cubic AsBO$_{4}$ (No. 216), using the BNbO$_{4}$ cell parameters by hybrid DFT (HSE06) -> calculated minimum direct band gap 3.506 eV
cubic AsB (No. 216), ε_[110] = -0.8%, uniaxial by GFN1-xTB (tight binding) -> calculated minimum direct band gap 3.379 eV; vs experiment: unstrained AsB (zinc blende, F-43m): smallest direct gap = 4.12 eV (300 K, spectroscopic ellipsometry)
Pb2TiSnO6 (P4mm) by PBEsol+U -> calculated minimum direct band gap 2.399 eV
cubic O$_{3}$RaSn (No. 221) by hybrid DFT (HSE06) -> calculated minimum direct band gap 2.229 eV